DFT results

DFT (r2SCAN) gives cubic potassium metatantalate (remark: without LO-TO splitting) a highest-frequency Γ mode without LO–TO splitting of 531 1/cm. In experiments on it, the highest zone-centre phonon is 546 cm⁻¹ (single crystal, 300 K, hyper-Raman scattering).

DFT-PBEsol predicts that ZnO2 (space group Pa-3) (+2% biaxial strain in the (001) plane) (remark: without LO-TO splitting) has a highest-frequency Γ mode without LO–TO splitting of 859 1/cm.

DFT-PBEsol gives PbHg2ZnS4 (space group I-42m) (on the lattice of CdHg2ZnS4) (remark: without LO-TO splitting) a highest-frequency Γ mode without LO–TO splitting of 337 1/cm.

MACE-MPA-0 (machine-learned potential) predicts that scandium indium nitride (ScIn4N5) (space group I-4m2) (remark: without LO-TO splitting) has a highest-frequency Γ mode without LO–TO splitting of 587 1/cm.

DFT (r2SCAN) predicts that molybdenum diarsenide (space group P-6m2) (on the lattice of CrAs2) (remark: without LO-TO splitting) has a highest-frequency Γ mode without LO–TO splitting of 389 1/cm.

PET-OMat-S (machine-learned potential) gives RuSn2 (space group I4/mcm) (-0.8% biaxial strain in the (100) plane) (remark: without LO-TO splitting) a highest-frequency Γ mode without LO–TO splitting of 221 1/cm.

DFT-PBEsol gives indium gallium aluminum phosphide (In3GaAlP5) (space group R3m) (remark: without LO-TO splitting) a highest-frequency Γ mode without LO–TO splitting of 437 1/cm.

hybrid DFT (HSE06) predicts that barium aluminum molybdenum oxide (Ba3Al2MoO9) (space group P-3m1) (at 2 GPa) (remark: without LO-TO splitting) has a highest-frequency Γ mode without LO–TO splitting of 776 1/cm.

DFT (r2SCAN) gives Pd8TeS (space group P-4) (-0.8% biaxial strain in the (001) plane) (remark: without LO-TO splitting) a highest-frequency Γ mode without LO–TO splitting of 269 1/cm.

DFT-PBEsol predicts that yttrium gallium copper telluride (YGaCu2Te4) (space group P2/m) (remark: without LO-TO splitting) has a highest-frequency Γ mode without LO–TO splitting of 191 1/cm.

DFT (r2SCAN) predicts that AlGa3P2Sb2 (space group C2) (-2% biaxial strain in the (100) plane) (remark: without LO-TO splitting) has a highest-frequency Γ mode without LO–TO splitting of 434 1/cm.

hybrid DFT (HSE06) predicts that PdAl2 intermetallic (space group P-62m) (remark: without LO-TO splitting) has a highest-frequency Γ mode without LO–TO splitting of 369 1/cm.

DFT (r2SCAN) gives indium aluminum arsenide (In3Al4As7) (space group R3m) (remark: without LO-TO splitting) a highest-frequency Γ mode without LO–TO splitting of 380 1/cm.

GFN1-xTB (tight binding) predicts that GaAl5SbAs5 (space group P3m1) (-4.5% biaxial strain in the (0001) plane) (remark: without LO-TO splitting) has a highest-frequency Γ mode without LO–TO splitting of 437 1/cm.

PET-OMat-S (machine-learned potential) gives TiCdGa2 (space group P4/mmm) (remark: without LO-TO splitting) a highest-frequency Γ mode without LO–TO splitting of 226 1/cm.

DFT-PBEsol predicts that InAg (space group P63/mmc) (remark: without LO-TO splitting) has a highest-frequency Γ mode without LO–TO splitting of 179 1/cm.

r²SCAN+D4 gives LaSeO3H (space group P2_1/m) (remark: without LO-TO splitting) a highest-frequency Γ mode without LO–TO splitting of 1150 1/cm.

DFT-PBEsol predicts that magnesium cadmium zinc oxide (MgCdZn3O5) (space group Imm2) (remark: without LO-TO splitting) has a highest-frequency Γ mode without LO–TO splitting of 581 1/cm.

DFT-PBEsol gives Ba2EuCaMg2 intermetallic (space group I4/mmm) (remark: not the ground state; without LO-TO splitting) a highest-frequency Γ mode without LO–TO splitting of 165 1/cm.

DFT (r2SCAN) predicts that cesium silver bromide (CsAgBr2) (space group P4/nmm) (remark: without LO-TO splitting) has a highest-frequency Γ mode without LO–TO splitting of 157 1/cm.

r²SCAN+D3(BJ) predicts that As2Sb2S3Te3 (space group R-3m) (remark: without LO-TO splitting) has a highest-frequency Γ mode without LO–TO splitting of 270 1/cm.

DFT (r2SCAN) predicts that cadmium cobalt phosphide (CdCo2P2) (space group I4/mmm) (-0.75% biaxial strain in the (100) plane) (remark: without LO-TO splitting) has a highest-frequency Γ mode without LO–TO splitting of 470 1/cm.

hybrid DFT (HSE06) gives vanadium iron aluminum silicide (VFe4AlSi2) (space group R-3m) (-2.25% biaxial strain in the (10-10) plane) (remark: without LO-TO splitting) a highest-frequency Γ mode without LO–TO splitting of 436 1/cm.

hybrid DFT (HSE06) predicts that MgFeGa intermetallic (space group I4mm) (remark: not the ground state; doubtful; without LO-TO splitting) has a highest-frequency Γ mode without LO–TO splitting of 255 1/cm.

MACE-MPA-0 (machine-learned potential) gives AlLa2 (space group P4/mmm) (remark: without LO-TO splitting) a highest-frequency Γ mode without LO–TO splitting of 205 1/cm.

SevenNet-l3i5 (machine-learned potential) predicts that AgScPbO4 (space group I-4) (remark: without LO-TO splitting) has a highest-frequency Γ mode without LO–TO splitting of 635 1/cm.

DFT (r2SCAN) predicts that LiLuNiSn (space group F-43m) (+2% biaxial strain in the (001) plane) (remark: without LO-TO splitting) has a highest-frequency Γ mode without LO–TO splitting of 372 1/cm.

PET-OMat-S (machine-learned potential) predicts that B2 CoFe (space group Pm-3m) (-3% biaxial strain in the (111) plane) (remark: doubtful: this method may have relaxed the cell to another structure than the given one; without LO-TO splitting) has a highest-frequency Γ mode without LO–TO splitting of 276 1/cm.

DFT (LDA) gives silver mercury gallium selenide (AgHg2GaSe4) (space group I-42m) (remark: without LO-TO splitting) a highest-frequency Γ mode without LO–TO splitting of 244 1/cm.

PET-OMAD-S (machine-learned potential) predicts that MgScCu2 (space group Fm-3m) (remark: without LO-TO splitting) has a highest-frequency Γ mode without LO–TO splitting of 277 1/cm.

r²SCAN+rVV10 gives HfZrSe2Te2 (space group P-3m1) (remark: without LO-TO splitting) a highest-frequency Γ mode without LO–TO splitting of 232 1/cm.

HSE06+D3 predicts that 4H-stannic sulfide (+2.25% shear strain between [1-100] and [11-20]) (remark: without LO-TO splitting) has a highest-frequency Γ mode without LO–TO splitting of 372 1/cm. In the lab, unstrained SnS2 (P-3m1) shows a highest zone-centre phonon of 339 cm⁻¹ (single crystal, room-temperature far-infrared reflectivity).